* MnFe2Ni8 (C2/m, No. 12), [100] axis strained uniaxially by +2.4%: DFT-PBEsol density of states within about 0.4 eV of the Fermi level 1.127 states/eV per atom, spin polarisation near the Fermi level -33.81 %, largest spin moment on one atom 3.134 μB, energy relative to the unstrained cell 4.523 meV/atom, uniaxial stress, positive in tension 5.313 GPa
* Zr6GeBi2 (P-62m, No. 189), P-62m configuration, 50% heteroatomic pairs: DFT-r2SCAN density of states within about 0.4 eV of the Fermi level 0.602 states/eV per atom
* Hf3Ta2CrN6 (P3m1): DFT-HSE06 density of states within about 0.4 eV of the Fermi level 0.124 states/eV per atom, spin polarisation near the Fermi level 9.90 %, largest spin moment on one atom 2.819 μB
* Ta6PdSn (P3, No. 143): DFT-HSE06 (remark: doubtful: the average over energy may be far from the value at the Fermi level itself, and can even change the other way) density of states within about 0.4 eV of the Fermi level 0.755 states/eV per atom
* IrPtCo6Si4 (Pm, No. 6), +1% biaxial strain parallel to (001): mBEEF density of states within about 0.4 eV of the Fermi level 0.526 states/eV per atom, spin polarisation near the Fermi level -15.50 %, largest spin moment on one atom 1.240 μB
* GeSi12C (R3m, No. 160), +0.5% biaxial strain parallel to (0001): DFT-r2SCAN density of states within about 0.4 eV of the Fermi level 0.042 states/eV per atom, energy relative to the unstrained cell 0.654 meV/atom, mean in-plane stress, positive in tension 1.117 GPa
* Nb10Mo (C2/m, No. 12), at a pressure of 2 GPa: N12 density of states within about 0.4 eV of the Fermi level 1.318 states/eV per atom
* Ru2Ni6Si3Ge (Pm), +1% biaxial strain in the (100) plane: DFT-PBEsol density of states within about 0.4 eV of the Fermi level 0.612 states/eV per atom, energy relative to the unstrained cell 1.808 meV/atom, mean in-plane stress, positive in tension 2.382 GPa
* Ti4CoCu8Al3 (P4/mmm, No. 123), at a pressure of 12 GPa: optB88-vdW density of states within about 0.4 eV of the Fermi level 0.757 states/eV per atom, spin polarisation near the Fermi level -10.52 %, largest spin moment on one atom 1.136 μB
* Y2FeC (Immm), no spin: DFT-PBEsol density of states within about 0.4 eV of the Fermi level 0.924 states/eV per atom, energy relative to the ferromagnetic start 33.55 meV per Fe atom
* MnNi2 (C2/m, No. 12): DFT-PBEsol density of states within about 0.4 eV of the Fermi level 1.175 states/eV per atom, largest spin moment on one atom 2.721 μB
* NpGa3 (P4/mmm, No. 123): DFT-PBEsol (remark: not the ground state) density of states within about 0.4 eV of the Fermi level 1.710 states/eV per atom, largest spin moment on one atom 3.318 μB [observed: NpGa3 (Pm-3m): ordered moment = 1.56 μB (polycrystal, for Np, 237Np Mössbauer hyperfine field)]